Simulation summary

orthorhombic ZrNbTaHfO₈ (space group Cmm2, No. 35) was studied in BLYP (remark: doubtful: it includes the strain energy of another functional's geometry), where its formation energy equals -3.2 eV per atom.
Within PET-OMat-S (machine-learned potential), wurtzite GaN (space group P63mc) (+1% uniaxial strain along [11-20]) is found to have a lowest optical phonon at the zone centre (negative if imaginary) of 146.4 cm⁻¹.
Within rSCAN, L10 CuNi (remark: doubtful) is found to have a density of states within about 0.2 eV of the Fermi level of 0.968 states/eV per atom.
C54 TiGe2 (space group Fddd) was studied in r²SCAN, where its lattice constant a equals 5.030 Å, its lattice constant b equals 8.615 Å, its lattice constant c equals 8.759 Å, its density equals 6.759 g/cm³, its mean distance to the nearest neighbour equals 2.623 Å and its shortest distance from Ti to another atom equals 2.623 Å. Measurements on it find a = 8.611, b = 5.031, c = 8.789 Å (powder XRD, on the paper's own axes) and a density of 6.69 g/cm³ (TiSi2 type, X-ray).
B2 MnZn (space group Pm-3m) was studied in LDA, where its density of states within about 0.4 eV of the Fermi level equals 0.715 states/eV per atom and its largest spin moment on one atom equals 3.110 μB. As measured, Mn0.50Zn0.50 (alloy, β1, CsCl type, Pm-3m) has an ordered moment of 3.4 μB (for Mn, canted, total Mn moment, neutron diffraction).
CO2 (space group Pna21) was studied in PBE, where its density equals 3.107 g/cm³, its mean distance to the nearest neighbour equals 1.393 Å, its lattice constant a equals 4.120 Å, its lattice constant b equals 5.615 Å, its lattice constant c equals 4.067 Å and its mean distance from the C site to its 4 nearest neighbours equals 1.405 Å. In the lab, CO2 (solid, Pa-3) shows a density of 1595.2 kg/m³ (173.15 K, solid at equilibrium with its vapour).
Within MS2, normal spinel magnesium orthotitanate (remark: doubtful) is found to have a hole mass (harmonic mean over directions) of 1.757 m_e.
trigonal MgCd₂S₃ (space group P3m1, No. 156) (+2.4% equibiaxial strain in (0001)) was studied in HSE06@PBE, where its computed band gap equals 2.5 eV.
Within PBE, Fe3CoNi2 (space group Pmmm) (at 7.5 GPa) is found to have a longest distance from Co to its first shell of neighbours of 2.505 Å and a change in volume of -3.639 %.
Within vdW-DF-C09, orthorhombic Mo₃WS₈ (space group Imm2, No. 44) (-1% equibiaxial strain in (010)) (remark: doubtful) is found to have an electron effective mass of 0.54 electron masses.
NbSiC2 (space group P3m1) (-1.5% uniaxial strain along [1-100]) was studied in AM05, where its density of states within about 0.4 eV of the Fermi level equals 0.409 states/eV per atom.
A 2D sheet of Sn₃Se₄S₂ was studied in HSE06@PBE, where its computed band gap equals 1.7 eV.